CuNaSe (#129) was studied in r2SCAN+rVV10, where its volume equals 18.4 Å³/atom. Measurements on CuNaSe (P4/nmm) find a volume of 19.11 Å³/atom (diffraction). Within DFT-PBE, ScTaO₄ (scandium orthotantalate) (#115) is found to have a theoretical smallest direct gap of 2.881 eV.